First-principles data

Experimentally, HfS2 (1T, P-3m1) at ambient pressure has a highest zone-centre phonon of 337.4 cm⁻¹ (single crystal, 300 K, Raman scattering). According to PET-OMat-S+D3(BJ) (machine-learned potential), HfS2 (space group R-3m) (at 0.5 GPa) (remark: without LO-TO splitting) has an ω_max(Γ) of 340 cm-1.
According to r2SCAN, As2 K1 Ta1 (space group I-42d, #122) (+0.8% (001) biaxial strain) has a lowest zone-center optical phonon frequency (negative if imaginary) of 24.87 cm-1.
Experimentally, unstrained CrSi2 (P6222) has a smallest direct gap of 0.67 eV (optical absorption). According to PBEsol, hexagonal CrSi2 (-1.5% equibiaxial strain in (0001), other strain components zero) has a calculated Eg (direct) of 0.600 eV.
At the LDA+U level, Fe1 O1 (space group P42/mmc, #131) (constrained to the CuO lattice) (remark: doubtful) shows a lowest zone-center optical phonon frequency (negative if imaginary) of 96.61 cm-1.
At the PBEsol level, In1 Mg5 (space group P-62m, #189) shows a volume of 22.4 Å³/atom.
According to LDA, Al1 Ga1 Ru2 (space group P4/mmm, #123) has a volume of 13.0 Å³/atom.
According to TM, Hf1 N1 Zr3 (space group Pm-3m, #221) has a volume of 18.6 Å³/atom.
At the HSE06 level, Al3 Rh2 W1 (space group P4/mmm, #123) (remark: without LO-TO splitting) shows an ω_max(Γ) of 416 cm-1.